C9H8BrNO (P-1, #2) by r2SCAN+D3(BJ) -> calculated smallest direct gap 3.096 eV
SrCaCd2O4 (I4/mmm) by PET-OMat-S (machine-learned potential) -> lowest zone-center optical phonon frequency (negative if imaginary) -224.4 1/cm
Mn2Hf3Si4 (C2/m, #12) by PET-OMat-S (machine-learned potential) -> arithmetic mean of the Voigt and Reuss shear moduli 83.15 GPa, VRH-averaged elastic modulus E 213.3 GPa, isotropic Poisson ratio (VRH) 0.282, polycrystalline longitudinal sound velocity 5.484 km s⁻¹, aggregate shear-wave velocity V_S 3.020 km s⁻¹, Debye temperature from elastic constants 403.4 K
CdZnSSe (P63mc), -1% biaxial strain in the (10-10) plane by TASK -> calculated energy band gap 2.7 eV; vs experiment: Cd0.5Zn0.5S0.5Se0.5 (wurtzite, P63mc): band gap 2.43 eV (film, 300 K, optical transmission)
Ca2MnZnO2SeS (P3m1, #156) by PBEsol -> V/N 18 Å^3/atom
Nb2SSeTe2 (P3m1, #156), biaxially strained by -0.5% in the (0001) plane by r2SCAN+rVV10 -> DOS near E_F (about ±0.4 eV) 0.731 states/eV per atom, strain energy per atom 0.598 meV per atom, avg. in-plane stress (+ = tension) -0.847 GPa
GeSc2Te4 (I-4m2, #119) by MACE-MPA-0 (machine-learned potential) -> lowest zone-center optical phonon frequency (negative if imaginary) -43.01 1/cm
Y2ZnMnO6 (C2/m, #12), AFM stacking of FM (010) layers by HSE06 -> calculated energy band gap 3.6 eV
Nb4InSnC2 (P-6m2, #187) by LDA (remark: doubtful: it includes the strain energy of another functional's geometry) -> heat of formation -0.5 eV/atom
ScAg5As (P4/mmm), +2% biaxial strain in the (001) plane by PBEsol -> DOS near E_F (about ±0.2 eV) 0.491 states/eV per atom, strain energy per atom 2.997 meV per atom, avg. in-plane stress (+ = tension) 1.219 GPa
Mn2GeCl6 (C2/m), spins up-up-down-down by HSE06 (remark: doubtful: the k-mesh, or the interpolation on it, may be too coarse) -> energy relative to the ferromagnetically initialized state -6.986 meV per Mn atom
BaSrPb (P4/nmm) by r²SCAN -> V/N 44 Å^3/atom
CdGeTeO6 (P-31m, #162) by PBEsol -> DOS near E_F (about ±0.4 eV) 0.560 states/eV per atom, total energy with respect to the P312-ordered phase 196.0 meV per atom
YTaN2O (P4mm, #99) by r²SCAN -> V/N 14 Å^3/atom
C3H9In (P4_2/n, #86), at a pressure of 3 GPa by r2SCAN+D3(BJ) -> lowest zone-center optical phonon frequency (negative if imaginary) -137.3 1/cm
Mg3GeS2Se2 (Cmmm) by LDA (remark: doubtful: it includes the strain energy of another functional's geometry) -> heat of formation -1.1 eV/atom